Within r²SCAN, CoAl$_{3}$ (space group Cmcm) is found to have a mean density of states in a window of roughly ±0.4 eV centred on E$_{F}$ of 0.284 states/eV per atom.
Within HSE, a substitutional Lu impurity at the Sc site in Mg$_{3}$Sc$_{3}$Rh$_{2}$ (space group P$\bar{6}$2m) (1/9 substitution) is found to have an energy of substitution of 0.18 eV.
Cu$_{6}$Zn$_{5}$Ge (space group P2/m) was studied in HSE, where its mean density of states in a window of roughly ±0.4 eV centred on E$_{F}$ equals 0.215 states/eV per atom.
A substitutional Co impurity at the Ru site in La$_{5}$Ru$_{2}$Au (space group Fmmm) (1/8 substitution) was studied in GGA-PBEsol, where its energy of substitution equals 0.49 eV.
Ta$_{3}$W$_{4}$Mo$_{2}$ (space group P$\bar{3}$m1) was studied in vdW-DF-C09, where its E$_{form}$ equals -0.09 eV atom⁻¹.
Within HSE, the Ir$_{3}$Pt (1 0 0) surface (space group I4/mmm) (7.7 Å slab) is found to have a theoretical VBM–CBM gap of 0.00 eV.
the thallium(I) metaphosphate (0 0 1) surface (space group P2$_{1}$/c) (6.0 Å slab) was studied in N12, where its ionization energy equals 6.50 eV.
The (001) surface of Ti5Se4 (space group I4/m) (3.4 Å film) was studied in r2SCAN+SOC (remark: doubtful: the gap is so narrow that the bands may be crossed or inverted), where its theoretical minimum direct band gap equals 0.074 eV.
A neutral Ti vacancy in TiMoN (space group P4/nmm) (24-atom host supercell, chemical potentials taken from the elemental phases) was studied in WC (remark: doubtful: it includes the strain energy of another functional's geometry), where its defect formation enthalpy ΔH$_{f}$ equals 4.31 eV.
A neutral C vacancy (site 5 of 5) in Si$_{8}$C$_{7}$Ge (space group Pmm2) (periodic cell with 64 atoms) was studied in r2SCAN+SOC, where its mean density of states in a window of roughly ±0.4 eV centred on E$_{F}$ equals 0.085 states/eV per atom.
Within rev-vdW-DF2, Sn3Ge3N8 (space group Imm2) (remark: doubtful: it includes the strain energy of another functional's geometry) is found to have an E$_{form}$ of 0.07 eV atom⁻¹.
LaY$_{2}$Cu (space group P4/mmm) was studied in MACE-MPA-0 (machine-learned potential), where its lowest zone-center optical phonon frequency (negative if imaginary) equals 54.48 1/cm.
Au3In (space group Pmmn) was studied in mBEEF, where its cell volume per atom equals 17.9 Å3/atom. Measurements on it find a volume of 17.98 Å³/atom (diffraction).
the Sn$_{2}$GeSiO$_{8}$ (0 1 0) surface (space group Imm2) (9.7 Å slab) was studied in r²SCAN, where its ionization energy equals 7.40 eV.
Within r²SCAN, a neutral O vacancy (5-fold site) in Na$_{4}$NpO$_{5}$ (space group I4/m) (30-atom host supercell, chemical potentials taken from the elemental phases) (remark: doubtful: it includes the strain energy of another functional's geometry) is found to have a defect formation enthalpy ΔH$_{f}$ of 4.88 eV.
the InAl$_{2}$NP$_{2}$ (1 0 0) surface (space group Imm2) (9.4 Å slab) was studied in LDA, where its CBM depth below vacuum equals 4.40 eV.
the NaBi$_{2}$NbO$_{6}$ (0 1 0) surface (space group P2$_{1}$/c) (6.0 Å slab) was studied in r²SCAN, where its γ$_{surf}$ equals 0.55 J m⁻².
Within r²SCAN, a substitutional Al impurity at the Zn site (site 3 of 5) in Ba$_{2}$AgZn$_{7}$ (space group P$\bar{4}$m2) (1/28 substitution) is found to have a mean density of states in a window of roughly ±0.4 eV centred on E$_{F}$ of 0.560 states/eV per atom.
Within optB88-vdW, a sheet of ZrPt2Se5Te (space group Cm) (2 layers) (remark: doubtful) is found to have an ionization energy of 5.10 eV.
Ca$_{4}$Po$_{3}$Te (space group Pm$\bar{3}$m) was studied in GGA-PBEsol, where its conduction-band effective mass equals 0.33 m_e.
Within rVV10, digallium pentatelluride (space group Cmc2$_{1}$) (remark: doubtful) is found to have a conduction-band effective mass of 0.33 m_e.
Sc3S4 (space group Cmmm) was studied in r²SCAN, where its a-axis length equals 7.407 Å, its b equals 10.26 Å and its lattice constant c equals 3.686 Å.
Within HSE, Al3Ga2N3As2 (space group C2) is found to have an excess enthalpy over a mechanical mixture of C2 Ga$_{5}$N$_{3}$As$_{2}$ and C2 Al$_{5}$N$_{3}$As$_{2}$ of 33.62 meV/atom.
Within HSE, a substitutional Cd impurity at the Na site in sodium tetrachlorogallate (space group P2$_{1}$2$_{1}$2$_{1}$) (1/4 substitution) (remark: doubtful: the run may have ended in a false, metastable or unconverged electronic or spin state) is found to have a theoretical largest eigenvalue gap in the neighborhood of the Fermi level of 3.599 eV, a theoretical highest occupied to lowest unoccupied eigenvalue gap of 0.000 eV, a net magnetic moment of the simulation cell (spin only) of 0.333 μB and a maximum spin magnetic moment on a single atom of 0.161 μB.